- LaZrBiO6 (lanthanum zirconium bismuth oxide) (space group P312): DFT (PBEsol) static k value 21.3
- Al5C3N (space group P63mc), +2% equibiaxial strain in (0001), other strain components zero: DFT (r2SCAN) static k value 15.2
- Ba2LaSbO6 (space group Fm-3m), on the lattice of Ba2YSbO6: DFT (r2SCAN) static k value 23.6; vs observed: unstrained Ba2LaSbO6 (R-3): static permittivity = 15.8 (polycrystal, resonant modes of a filled microwave cavity)
- In2GaP3 (indium gallium phosphide) (space group Cmc21): DFT (PBEsol) (remark: doubtful) static k value 13.3
- Be2CdZn2S5 (beryllium cadmium zinc sulfide) (space group R3m), at the lattice parameters of Be2CdZn2Se5: DFT (r2SCAN) static k value 11.7
- Be2Cd2ZnHgS6 (space group Cm): DFT (PBEsol) (remark: doubtful) static k value 10.8
- Cs3KAu2P2 (cesium potassium gold phosphide) (space group Pm), at the lattice parameters of Cs3KAg2P2: DFT (PBEsol) (remark: doubtful) static k value 14.1
- Mg2SnGeO6 (space group C2/m): DFT (PBEsol) static k value 19.4
- KLuSe2 (potassium lutetium selenide) (space group P-3m1), +2% equibiaxial strain in (10-10), other strain components zero: DFT (PBEsol) static k value 13.7
- Cd4AsP7 (space group P2): DFT (PBEsol) (remark: doubtful) static k value 15.9
- Cs2TiF6 (cesium hexafluorotitanate(IV)) (space group P-3m1), at the lattice parameters of Cs2HfF6: DFT (PBEsol) (remark: doubtful: two programs disagree under PBEsol) static k value 11.5
- CsMg2Zn2As3 (space group Pmmm): DFT (PBEsol) (remark: doubtful) static k value 22.9
- AgCuAl2O4 (silver copper aluminum oxide) (space group P-6m2): DFT (PBEsol) static k value 10.1
- ScIn3S6 (scandium indium sulfide) (space group R3): DFT (PBEsol) static k value 21.4
- MgZn4S4Te (space group P1): DFT (r2SCAN) static k value 8.7
- Ba4Se3Te (space group I4/mmm): DFT (PBEsol) static k value 14.6